Computed values

## Mo-Pd compound MoPd₃ (I4/mmm, No. 139), (100) facet, 7.7 Å film
rev-vdW-DF2 results
computed E_gap: 0.00 eV

## strontium zinc arsenide (Sr₂Zn₂As₃) (C2/m, No. 12), Ag atom occupying a Zn lattice site (site 1 of 2), 1 in 12
DFT (r2SCAN) results
lattice parameter a: 16.35 Å
unit-cell parameter b: 4.262 Å
c lattice constant: 12.04 Å
mean dopant-site bond length (CN = 4): 2.700 Å
change in average atomic volume: 0.544 %

## manganese copper cobalt selenide (Mn₂CuCoSe₄) (P4̄2m, No. 111)
PBEsol+DMFT results
largest paramagnetic-state d-shell local moment at long times: 3.649 μ_B
largest instantaneous d-shell moment m_inst: 3.819 μ_B

## hafnium tantalum gallium silicide (Hf₄Ta₄Ga₃Si) (P2, No. 3)
HISS results
near-Fermi-level density of states (DOS, window half-width ≈ 0.4 eV): 0.335 states/eV per atom

## 6R-TaS2 (R3m), Rh substituting for Ta (site 1 of 2), 1 in 8
rVV10 results
lattice parameter a: 3.388 Å
c lattice constant: 35.81 Å
mean dopant-site bond length (CN = 6): 2.454 Å
change in average atomic volume: -0.287 %

## Rb2NaRhBr6, (10-10) film, about 13 Å thick (on the ordered crystal's own axes), with Cs for the outermost Rb
sX-LDA results
IP: 6.40 eV

## Nb-V-Sn compound Nb₃V₄Sn₂ (P3̄m1, No. 164), neutral Sn-on-Nb antisite (next to 6 Sn and 8 V), 36-atom cell
HISS results
remark: doubtful: a missing or small moment may come from starting with too little spin, or none
near-Fermi-level density of states (DOS, window half-width ≈ 0.4 eV): 0.586 states/eV per atom

## Li2HfBr6 (P-31m), neutral F interstitial, 27-atom cell, from the pure elements
SevenNet-0+D3(BJ) (machine-learned potential) results
remark: doubtful
formation energy: -2.00 eV

## V-Pd compound VPd₂ (Immm, No. 71)
SevenNet-0 (machine-learned potential) results
atomic volume: 14.6 Å³/atom
measured: volume = 14.18 Å³/atom (diffraction)

## Mg-Zr-Ga compound Mg₃Zr₂Ga₃ (Pmmm, No. 47), Cd atom occupying a Mg lattice site (site 1 of 3), 1 in 12
DFT-PBEsol results
substitution energy E_sub: -0.18 eV

## neodymium cobalt silicide (NdCoSi₃) (I4mm, No. 107)
MACE-MPA-0 (machine-learned potential) results
atomic volume: 16.6 Å³/atom

## hafnium tantalum vanadium carbide (Hf₂Ta₃VC₆) (C2/m, No. 12), (100) facet, 9.4 Å film
hybrid DFT (HSE06) results
work function: 3.49 eV